Simulation summary

Within PBE, AlCuTe₂(110) surface in I4̄2d, tetragonal (film thickness 4.3 Å) is found to have an IP of 5.50 eV.

Within r2SCAN, a free-standing 2D crystal of HSi₃ (outermost H replaced by Br) is found to have an IP of 5.52 eV.

Within PW91, the (010) surface of Sc2Se3 in Pnma (7.6 Å film) is found to have an IP of 6.14 eV.

AsCdGeP(112̄0) surface in R3m, rhombohedral (film thickness 4.1 Å) was studied in PBEsol, where its IP equals 5.44 eV.

Within r²SCAN+rVV10, AlAs₄Ga₄Sb(010) surface in Cm, monoclinic (film thickness 6.1 Å) is found to have an IP of 5.21 eV.

Within HSE06@PBE, C₃Ge₂Sn(010) surface in Imm2, orthorhombic (d_slab = 5.0 Å, hydrogen termination) is found to have an IP of 4.94 eV.

A sheet of GaSe in P-6m2 (1 layer) was studied in LDA, where its IP equals 6.07 eV. In the lab, GaSe (P-6m2) shows an ionisation energy of 5.4 eV (ultraviolet photoemission in ultrahigh vacuum).

BaCO₃(001) surface in Pnma, orthorhombic (film thickness 17.8 Å) was studied in PBE+D3, where its IP equals 4.08 eV.

A free-standing 2D crystal of GaInSSe in P3m1, trigonal (number of layers: 1) was studied in LDA (remark: doubtful), where its IP equals 5.92 eV.

The (11-20) surface of InAlSe3 in R3c (13.3 Å film) was studied in PBE, where its IP equals 5.89 eV.

A free-standing 2D crystal of SSeW in R3m, rhombohedral (N = 2 layers) was studied in SCAN (remark: doubtful), where its IP equals 5.86 eV.

Within LDA, a sheet of In6Se5S in Cm (1 layer) (remark: doubtful) is found to have an IP of 6.08 eV.

The (11-20) surface of In3Al2As4Sb in R3m (4.3 Å film) was studied in PBE, where its IP equals 5.25 eV.

Within r2SCAN, rutile O₂Sn(100) surface in P4₂/mnm, tetragonal (film thickness 11.9 Å) is found to have an IP of 8.45 eV. Measurements on O2Sn (rutile, P42/mnm) find an ionisation energy of 8.5 eV.

A free-standing 2D crystal of BN in P6̄m2, hexagonal (N = 4 layers) was studied in PBE (remark: doubtful), where its IP equals 5.87 eV.

AlAs₂Ga₃P₂(010) surface in Cm, monoclinic (film thickness 7.9 Å) was studied in HSE06@PBE, where its IP equals 5.66 eV.

Within PBEsol, orthorhombic BaI₂(001) surface in Pnma, orthorhombic (film thickness 15.9 Å) is found to have an IP of 6.58 eV.

BiSbTe₄(010) surface in C2/m, monoclinic (film thickness 9.2 Å) was studied in PBEsol, where its IP equals 4.14 eV.

The (001) surface of rock-salt RbBr in Fm-3m (10.2 Å film) was studied in SCAN, where its IP equals 6.12 eV.

Al₂NP(112̄0) surface in R3m, rhombohedral (film thickness 5.2 Å) was studied in HSE06, where its IP equals 5.73 eV.

Within PBEsol, Al₂Ga₂InSb₅(112̄0) surface in R3m, rhombohedral (film thickness 8.8 Å) is found to have an IP of 4.69 eV.

B₂NP(112̄0) surface in P3m1, trigonal (film thickness 8.6 Å) was studied in PBE, where its IP equals 4.69 eV.

ordered Cd₀.₅Mg₀.₅Te(112̄0) surface in P3m1, trigonal (film thickness 11.4 Å) was studied in PBE, where its IP equals 5.58 eV.

Ag₂HgSiTe₄(100) surface in I4̄2m, tetragonal (film thickness 9.4 Å) was studied in PBEsol, where its IP equals 5.18 eV.

ordered In₀.₅Ga₀.₅P(112̄0) surface in P3m1, trigonal (film thickness 8.0 Å) was studied in LAK, where its IP equals 5.78 eV.

zinc-blende AlSb(110) surface (film thickness 11.0 Å) was studied in PW91, where its IP equals 4.73 eV. In the lab, the (110) surface of AlSb (F-43m) shows an ionisation energy of 5.22 eV (single crystal, (110) face, 2e+17 carriers per cm³, 300 K, p-type, photoemission threshold).

Al₃As₄In₂P(010) surface in Imm2, orthorhombic (film thickness 6.2 Å) was studied in PBE, where its IP equals 4.93 eV.

The (100) surface of In3N2As in Imm2 (5.6 Å film) was studied in LDA, where its IP equals 5.10 eV.

Within LDA, a free-standing 2D crystal of MoO₃-II in P2₁/m, monoclinic (number of layers: 1) is found to have an IP of 8.77 eV. When MoO3 (Pnma) is measured, the ionisation energy is 9.5 eV.

The (101) surface of Bi2O2Se in I4/mmm (11.1 Å film) was studied in LDA, where its IP equals 4.90 eV. When Bi2O2Se (I4/mmm) is measured, the ionisation energy is 5.1 eV (n-type, valence band level).

MgTe(001) surface in Fm3̄m, cubic (film thickness 9.0 Å) was studied in PBE+D3, where its IP equals 5.03 eV.

The (110) surface of ZnTe in F-43m (13.1 Å film) was studied in PBEsol, where its IP equals 5.23 eV. As measured, it has an ionisation energy of 5.76 eV ((110) face).